DFT results

Q: What does LDA give for kesterite ZnCu2GeS4 [I-4, no. 82]?
A: The E_form is -0.51 eV/atom.

Q: What does RPBE give for SnNiZr half-Heusler?
A: The a is 6.196 Å.
Measurements on it find a = 6.113 Å (high-resolution synchrotron powder diffraction).

Q: What does revPBE give for ZnNd2BaO5 [I4/mcm, no. 140]?
A: The volume per atom is 15.4 Å^3/atom.
Experimentally, ZnNd2BaO5 (I4/mcm) has a volume of 14.72 Å³/atom (diffraction).

Task: estimate the MS2 result for VTbO4 [I41/amd, no. 141].
Answer: volume per atom 13.3 Å^3/atom
Experiment gives VTbO4 (I41/amd) a volume of 13.44 Å³/atom (diffraction).